Simulation summary

Task: estimate the GGA-PBE result for ScBiO2S (space group I4mm, no. 107).
Answer: volume 16.2 Å3/atom

Task: estimate the r²SCAN result for Ti3CN2 (space group Immm).
Answer: calculated bandgap energy 0.00 eV

Q: What does r²SCAN give for LiCr3O8 (space group Pnnm, no. 58) (-1% uniaxial deformation along [001]) (remark: not the ground state)?
A: The magnetic moment per atom is 0.25 μB/atom.

Q: What does MACE-MPA-0 (machine-learned potential) give for rhenium tetraboride (ReB4) (space group Immm, no. 71)?
A: The softest optical mode frequency at q = 0 (negative if unstable) is 187.1 1/cm.

Q: What does PBE+D3(BJ) give for tetragonal BiOI (space group P4/nmm)?
A: The softest optical mode frequency at q = 0 (negative if unstable) is 51.78 1/cm, the average high-frequency dielectric constant is 7.933 and the long-wavelength index of refraction (isotropic average) is 2.817.

Q: What does GGA-PBE give for an ultrathin sheet of TaMoSe4 (uniaxially strained in-plane by +3%, normal to a shortest lattice vector)?
A: The calculated bandgap energy is 0.00 eV.

Q: What does GGA-PBE give for Li2AgSb (space group Cmcm, no. 63) (+0.8% biaxial strain parallel to (001)) (remark: without LO-TO splitting)?
A: The highest optical phonon frequency at Γ is 344 1/cm.

Task: estimate the GGA-PBE result for NbVAsP (space group Imm2, no. 44).
Answer: calculated bandgap energy 0.00 eV

Task: estimate the GGA-PBE result for Fe4CoNi (space group Amm2, no. 38).
Answer: formation energy from the elements 0.00 eV/atom

Q: What does GGA-PBEsol give for rhodium monotelluride (RhTe) (space group Fm-3m, no. 225)?
A: The density ρ is 9.770 g/cc, the average nearest-neighbor distance ⟨d_NN⟩ is 2.696 Å, the unit cell dimension a is 5.391 Å and the shortest Rh–X distance (X any atom) is 2.696 Å.

Task: estimate the GGA-PBE result for SnVS2Se2 (space group P-3m1, no. 164).
Answer: magnetic moment per atom 0.17 μB/atom

Task: estimate the GGA-PBEsol result for T-phase silver niobium oxide (+1% biaxial strain parallel to (001)).
Answer: unit cell dimension a 5.550 Å, unit-cell parameter c 3.932 Å, density ρ 6.822 g/cc, average nearest-neighbor distance ⟨d_NN⟩ 2.089 Å, min. O–1NN distance 1.966 Å and first-shell O bond distance (max.) 2.005 Å
In experiments on unstrained AgNbO3 (perovskite type), the density is 6.782 g/cm³ (X-ray cell volume). In experiments on unstrained AgNbO3 (tetragonal P4/mbm), a = 5.582, c = 3.959 Å (733 K).

Task: estimate the GGA-PBE result for Pb2FeNbO6 (space group P4/mmm, no. 123) (+2.4% biaxial strain parallel to (001)) (remark: not the ground state).
Answer: volume 13.3 Å3/atom

Task: estimate the LAK result for hafnium monosilicide (HfSi) (space group Cmmm, no. 65).
Answer: near-Fermi-level density of states (DOS, window half-width ≈ 0.2 eV) 0.378 states/eV per atom and mean magnitude of the group velocity on the Fermi surface 6.022 10⁵ m/s

Q: What does PET-MAD-S 1.6 (machine-learned potential) give for Na2MgZnAs2 (space group P-4m2, no. 115) (+2% biaxial strain parallel to (001))?
A: The E_strain is 4.625 meV atom⁻¹ and the average in-plane normal stress (+ tensile, − compressive) is 1.686 GPa.

Task: estimate the PBE+D3(BJ) result for Ta2Re2S5Te3 (space group Cm).
Answer: average distance from the Re site to the atoms in its nearest-neighbour shell 2.413 Å

Q: What does GGA-PBE give for ZrTi6N7 (space group R-3m, no. 166) (P = 10 GPa)?
A: The (V − V_0)/V_0 is -3.400 %.

Q: What does GFN1-xTB (tight binding) give for PbSi3C2Ge2 (space group P3m1) (on the lattice of SnSi3C2Ge2)?
A: The near-Fermi-level density of states (DOS, window half-width ≈ 0.2 eV) is 0.230 states/eV per atom.

Q: What does GGA-PBE give for tungstic oxide (WO3) (space group Cmcm, no. 63) (+2.4% equibiaxial strain in (010), other strain components zero)?
A: The CBM effective mass is 0.38 mₑ.
Measurements on unstrained WO3 (P21/c) find an electron mass of 0.9 m_e (298 K, approximate value).

Q: What does optB88-vdW give for LaYPt4Si4 (space group Cmmm) (+0.5% uniaxial strain along [100])?
A: The near-Fermi-level density of states (DOS, window half-width ≈ 0.2 eV) is 0.360 states/eV per atom.

Q: What does GGA-PBEsol give for orthorhombic indium monosulfide (space group Pnnm, no. 58) (-2.25% biaxial strain parallel to (001))?
A: The unit cell dimension a is 4.259 Å, the unit-cell edge length b is 10.46 Å, the unit-cell parameter c is 4.006 Å, the density ρ is 5.466 g/cc, the average nearest-neighbor distance ⟨d_NN⟩ is 2.489 Å and the min. In–1NN distance is 2.489 Å.
In the lab, InS (Pnnm) shows a = 4.443, b = 10.642, c = 3.94 Å (diffraction, on the paper's own axes). In the lab, unstrained InS (orthorhombic, Pnnm) shows a density of 5.2 g/cm³ (298 K).

Q: What does vdW-DF-C09 give for Au8In3Bi (space group P-6m2) (remark: doubtful)?
A: The near-Fermi-level density of states (DOS, window half-width ≈ 0.4 eV) is 0.307 states/eV per atom.

Q: What does GGA-PBEsol give for iron monoboride (FeB) (space group Pnma, no. 62) (+1% uniaxial deformation along [001])?
A: The unit cell dimension a is 5.302 Å, the unit-cell edge length b is 2.930 Å, the unit-cell parameter c is 3.998 Å, the density ρ is 7.130 g/cc, the average nearest-neighbor distance ⟨d_NN⟩ is 1.953 Å and the min. Fe–1NN distance is 2.114 Å.
Measurements on FeB (Pnma) find a = 5.502, b = 2.948, c = 4.06 Å (300 K, diffraction, on the paper's own axes). Measurements on unstrained FeB (orthorhombic, Pnma) find a density of 6.73 g/cm³ (theoretical density).

Q: What does GGA-PBEsol give for FeNi2 (space group I4/mmm)?
A: The unit cell dimension a is 2.471 Å, the unit-cell parameter c is 10.44 Å, the density ρ is 9.022 g/cc, the average nearest-neighbor distance ⟨d_NN⟩ is 2.463 Å, the min. Fe–1NN distance is 2.463 Å and the first-shell Fe bond distance (max.) is 2.471 Å.
When FeNi2 (awaruite, Pm-3m) is measured, the density is 8.1 g/cm³ (natural mineral, specific gravity, minor Co, S and SiO2).